{"formula": "monoclinic GeW2O6", "sg": "P21/c, #14", "xc": "r2SCAN+rVV10", "volume [Å³/atom]": 10.4}
{"formula": "tetragonal potassium monoferrite (KFeO2)", "sg": "I-42d, #122", "xc": "hybrid DFT (HSE06)", "volume [Å³/atom]": 15.9, "expt.": "KFeO2 (Pbca): volume = 15.55 Å³/atom (diffraction)"}
{"formula": "orthorhombic Ba2Zn11Mn2As2Te6Se6", "sg": "P2221, #17", "xc": "r2SCAN+rVV10", "volume [Å³/atom]": 25.4}
{"formula": "monoclinic CoGaNbO6", "sg": "C2, #5", "xc": "r2SCAN+U", "volume [Å³/atom]": 12.2}
{"formula": "tetragonal CsInO2", "sg": "I-42d, #122", "xc": "DFT (r2SCAN)", "volume [Å³/atom]": 21.0}
{"formula": "tetragonal La2PdGe2", "sg": "I41md, #109", "xc": "DFT (r2SCAN)", "volume [Å³/atom]": 24.8}
{"formula": "Cs2ZnSiS4", "sg": "C2", "xc": "DFT (r2SCAN)", "volume [Å³/atom]": 30.8}
{"formula": "orthorhombic ZrTi2Co", "sg": "Cmcm, #63", "xc": "DFT (r2SCAN)", "volume [Å³/atom]": 16.8}
{"formula": "rutile SnO2", "sg": "P42/mnm", "xc": "hybrid DFT (HSE06)", "volume [Å³/atom]": 12.0, "expt.": "volume = 11.92 Å³/atom (diffraction)"}
{"formula": "orthorhombic Be4NiO5", "sg": "Pmn21, #31", "xc": "r2SCAN+U", "volume [Å³/atom]": 7.4}
{"formula": "CrTa17N9", "sg": "P1", "xc": "DFT (r2SCAN)", "volume [Å³/atom]": 13.2}
{"formula": "monoclinic RuAu3P3", "sg": "P21/m, #11", "xc": "r2SCAN+rVV10", "volume [Å³/atom]": 16.4}
{"formula": "MgW2CoP4", "sg": "P21/m", "xc": "r2SCAN+rVV10", "volume [Å³/atom]": 14.6}
{"formula": "CuMgO2", "sg": "Cmmm", "xc": "r2SCAN+U", "volume [Å³/atom]": 9.4}
{"formula": "tetragonal FePd6AlB", "sg": "P4/n, #85", "xc": "DFT (r2SCAN)", "volume [Å³/atom]": 14.0}
{"formula": "KTlBiF6", "sg": "Pc", "xc": "DFT (r2SCAN)", "volume [Å³/atom]": 16.8}
{"formula": "Ti8VCo", "sg": "P4/m", "xc": "DFT (r2SCAN)", "volume [Å³/atom]": 16.1}
{"formula": "ZnNbN", "sg": "Pm", "xc": "DFT (r2SCAN)", "volume [Å³/atom]": 12.2}
{"formula": "monoclinic RuWO6", "sg": "P2, #3", "xc": "r2SCAN+rVV10", "volume [Å³/atom]": 11.9}
{"formula": "tetragonal Ni5B3", "sg": "P4/mmm, #123", "xc": "DFT (r2SCAN)", "volume [Å³/atom]": 9.0}
{"formula": "CaHg2O3", "sg": "C2/c", "xc": "DFT (r2SCAN)", "volume [Å³/atom]": 16.2}
{"formula": "LiCuPO3F", "sg": "Pnma", "xc": "hybrid DFT (HSE06)", "volume [Å³/atom]": 16.5}
{"formula": "orthorhombic Cu3AlO6", "sg": "Pmma, #51", "xc": "DFT (r2SCAN)", "volume [Å³/atom]": 9.6}
{"formula": "SnMoN2", "sg": "P2/m", "xc": "r2SCAN+rVV10", "volume [Å³/atom]": 13.7}
{"formula": "FeCoPt2", "sg": "P4/mmm", "xc": "DFT (r2SCAN)", "volume [Å³/atom]": 13.7}
{"formula": "BaS3O9", "sg": "C2", "xc": "hybrid DFT (HSE06)", "volume [Å³/atom]": 19.9}
{"formula": "CoNi7", "sg": "P-6m2", "xc": "DFT (r2SCAN)", "volume [Å³/atom]": 10.6}
{"formula": "monoclinic AuTaSe", "sg": "C2/m, #12", "xc": "r2SCAN+rVV10", "volume [Å³/atom]": 19.1}
{"formula": "trigonal ZnSc2GaZrN5", "sg": "P3m1, #156", "xc": "DFT (r2SCAN)", "volume [Å³/atom]": 11.7}
{"formula": "rhombohedral Y2In3N5", "sg": "R3m, #160", "xc": "DFT (r2SCAN)", "volume [Å³/atom]": 16.8}
{"formula": "Ca2PdZrO6", "sg": "P21/c", "xc": "DFT (r2SCAN)", "volume [Å³/atom]": 12.1}
{"formula": "monoclinic AgScMoO5", "sg": "P21/c, #14", "xc": "DFT (r2SCAN)", "volume [Å³/atom]": 13.8}